Simulation summary

We ran r2SCAN on NaRhSe2 (space group R-3m) and found that its theoretical band gap is 0.88 eV.
We ran HSE06 on Co2Mo (space group Fd-3m) and found that its theoretical band gap is 0.00 eV.
When Cu2GeTe3 (space group Imm2) (-2% biaxial strain in the (010) plane) is calculated with r2SCAN-L, the theoretical band gap is 0.00 eV.
Measurements on MgTe (P63mc) find a band gap of 3.49 eV (β, wurtzite, direct). We ran GW (G0W0@r2SCAN) on wurtzite MgTe (space group P63mc) and found that its theoretical band gap is 4.08 eV.
Experimentally, AlLiSe2 (Pna21) has a band gap of 3.6 eV (powder, optical band gap). We ran GW (G0W0@HSE06) on AlLiSe2 (space group I-42d) and found that its theoretical band gap is 4.76 eV.
When AgAlCuS4Sc (space group I-4) is calculated with B1WC, the theoretical band gap is 2.75 eV.
We ran PBEsol on InRh (space group P63/mmc) (on the lattice of PdIn) and found that its theoretical band gap is 0.00 eV.
We ran HISS+SOC on Bi2Na2O2SSe (space group P4mm) and found that its theoretical band gap is 1.78 eV.
When Cu4HfZn (space group F-43m) is calculated with HSE06, the theoretical band gap is 0.00 eV.
We ran HSEsol on ordered GeS0.2Se0.6Te0.2 (space group R3m) (+1% biaxial strain in the (0001) plane, other dimensions held) and found that its theoretical band gap is 0.58 eV.
We ran HSE06 on ordered Mg0.2Cd0.8O (space group I4/m) (-2% biaxial strain in the (100) plane) and found that its theoretical band gap is 1.27 eV.
When ordered Mo0.25W0.75Te2 (space group P-6m2) is calculated with HSE06, the theoretical band gap is 1.41 eV.
When GaRuV (space group I4mm) is calculated with HSE06, the theoretical band gap is 0.00 eV.
When Co3MoN4 (space group Pmn21) is calculated with r2SCAN, the theoretical band gap is 0.00 eV.
When AgPt2Y2 (space group Immm) is calculated with r2SCAN+rVV10, the theoretical band gap is 0.00 eV.
When ordered Ga0.2Al0.8As0.8Sb0.2 (space group Imm2) is calculated with LDA, the theoretical band gap is 1.02 eV.